BLYP predicts that pyrope garnet Mg$_{3}$Al$_{2}$Si$_{3}$O$_{12}$ (remark: without LO-TO splitting) has a highest Γ-point phonon frequency of 1007 cm-1.
LAK gives SrAuSi3 (I4mm) a volume of 19.6 Å³ per atom.
rev-vdW-DF2 predicts that B2 RuAl (Pm-3m) has a volume of 13.4 Å³ per atom. As measured, it has a volume of 13.39 Å³/atom (diffraction).
rVV10 predicts that barium sulfate (Pnma, orthorhombic) has an effective isotropic shear modulus μ of 20.0 GPa, a polycrystalline elastic modulus E of 54.0 GPa, a Poisson coefficient ν in the isotropic approximation of 0.353, an elastic stiffness coefficient c$_{11}$ of 99.0 GPa, an elastic stiffness coefficient c$_{12}$ of 56.5 GPa and an elastic stiffness coefficient c$_{13}$ of 36.4 GPa. Measurements on BaSO4 (Pnma) find a shear modulus of 22.8 GPa (barite, isotropic polycrystal average), a Young's modulus of 57.8 GPa (barite, polycrystal, natural massive barite) and a Poisson's ratio of 0.31 (barite, isotropic polycrystal average).
r2SCAN+D3 gives YNiGe3 (Cmmm) a volume of 17.6 Å³ per atom.
RPBE gives marcasite-type OsAs$_{2}$ a calculated lowest direct bandgap of 0.89 eV.
B3LYP gives tin thiohypodiphosphate (Pc, monoclinic) (remark: it relaxed far from the starting structure) a unit-cell parameter a of 6.822 Å, a b of 11.459 Å, a c lattice constant of 13.970 Å and a crystallographic angle β of 123.80 degrees. As measured, it has a = 6.523 Å (293 K, X-ray powder diffraction, on the paper's own axes).
LAK gives pyrite-type manganese disulfide a unit-cell parameter a of 6.164 Å. When it is measured, a = 6.095 Å (pyrite).